WMoS₃Se, freestanding sheet, uniaxial strain of +2% in the sheet plane, transverse to the shortest primitive vector / PET-OMat-S (machine-learned potential) / strain energy: 4.119 meV/atom / uniaxial membrane stress (negative in compression): 2.191 N/m
MnS2 (space group Fd-3m) / MS-PBEl / cell volume per atom: 18.7 Å³/atom [measured: MnS2 (Pa-3): volume 18.76 Å³/atom (diffraction)]